Calculated properties

calcium metagermanate perovskite [Pnma, no. 62] by BEEF-vdW → G (polycrystalline average) 97.9 GPa, isotropic modulus of elasticity E 243 GPa, isotropic Poisson ratio ν 0.243, stiffness matrix element C11 277 GPa, stiffness matrix element C12 99.2 GPa, stiffness matrix element C13 87.7 GPa [measured: shear modulus 109 GPa (perovskite, isotropic aggregate value)]
AlB2-type magnesium diboride [P6/mmm, no. 191] by MS2 → G (polycrystalline average) 125 GPa, isotropic modulus of elasticity E 295 GPa, isotropic Poisson ratio ν 0.183, stiffness matrix element C11 451 GPa, stiffness matrix element C12 60.5 GPa, stiffness matrix element C13 40.8 GPa [measured: shear modulus 115.6 GPa (polycrystal, 295 K, resonant ultrasound spectroscopy), Young's modulus 385 GPa (single crystal, 60 mN load, inclusion grains in sintered sample, nanoindentation), Poisson's ratio 0.181 (ceramic, resonant ultrasound spectroscopy)]
calcite-type cadmium carbonate by vdW-DF-cx → G (polycrystalline average) 34.6 GPa, isotropic modulus of elasticity E 93.1 GPa, isotropic Poisson ratio ν 0.347, stiffness matrix element C11 186 GPa, stiffness matrix element C12 97.2 GPa, stiffness matrix element C13 77.3 GPa
rock-salt SrTe [Fm-3m] by r²SCAN+rVV10 → G (polycrystalline average) 23.3 GPa, isotropic modulus of elasticity E 57.8 GPa, isotropic Poisson ratio ν 0.238, stiffness matrix element C11 89.0 GPa, stiffness matrix element C12 10.6 GPa, stiffness matrix element C13 10.6 GPa
perovskite samarium scandate by PBE+D3 → G (polycrystalline average) 84.9 GPa, isotropic modulus of elasticity E 218 GPa, isotropic Poisson ratio ν 0.285, stiffness matrix element C11 300 GPa, stiffness matrix element C12 116 GPa, stiffness matrix element C13 126 GPa
chromium germanium carbide MAX phase by RPBE → G (polycrystalline average) 84.3 GPa, isotropic modulus of elasticity E 216 GPa, isotropic Poisson ratio ν 0.282, stiffness matrix element C11 266 GPa, stiffness matrix element C12 120 GPa, stiffness matrix element C13 104 GPa [measured: shear modulus 80 GPa (ultrasound), Young's modulus 208 GPa (211 MAX phase), Poisson's ratio 0.29 (ultrasound)]
antifluorite diberyllium boride by revPBE → G (polycrystalline average) 111 GPa, isotropic modulus of elasticity E 264 GPa, isotropic Poisson ratio ν 0.191, stiffness matrix element C11 256 GPa, stiffness matrix element C12 85.2 GPa, stiffness matrix element C13 85.2 GPa [measured: shear modulus 130 GPa (ceramic, contains BeO and BeB2 impurities, some porosity)]
Re2P [Pnma] by BLYP → G (polycrystalline average) 152 GPa, isotropic modulus of elasticity E 378 GPa, isotropic Poisson ratio ν 0.247, stiffness matrix element C11 535 GPa, stiffness matrix element C12 176 GPa, stiffness matrix element C13 154 GPa